Calculated properties

Hf2WS4Se2 (space group P3m1) by rev-vdW-DF2 -> volume 22 Å³/atom
TaO3 (space group Pm-3m) by r2SCAN meta-GGA -> volume 15 Å³/atom
Mo4CrSi3 (space group I4/mcm), -0.5% biaxial strain in the (100) plane by r2SCAN meta-GGA -> volume 14 Å³/atom
Y2C3 (space group I-43d), at 4 GPa by PET-OMat-S (machine-learned potential) -> volume 14 Å³/atom
GaIn2Mg3Sr3 (space group P-62m) by HSE06 hybrid DFT -> volume 30 Å³/atom
BiCdCsBr6 (space group P-31c) by DFT (PBEsol) -> volume 41 Å³/atom
ordered Ga0.25Al0.75P0.5Sb0.5 (space group Cm), +3% biaxial strain in the (001) plane by HSE06 hybrid DFT -> volume 26 Å³/atom
Ga3Ir4FeLa2 (space group P-4m2) by HSE06 hybrid DFT (remark: not the ground state) -> volume 19 Å³/atom
Cd5TiSc4 (space group P4/mmm), -0.5% biaxial strain in the (110) plane by PET-OMat-S (machine-learned potential) -> volume 21 Å³/atom
In3WTi4 (space group P4/mmm) by DFT (PBEsol) -> volume 18 Å³/atom
ordered Sn0.5Si1.5O3 (space group R3) by r²SCAN+rVV10 -> volume 13 Å³/atom
orthorhombic Bi2Se3 (space group Pnma), -0.75% biaxial strain in the (001) plane by MACE-MPA-0 (machine-learned potential) -> volume 30 Å³/atom [measured: unstrained Bi2Se3 (Pnma): volume 28.11 Å³/atom (diffraction)]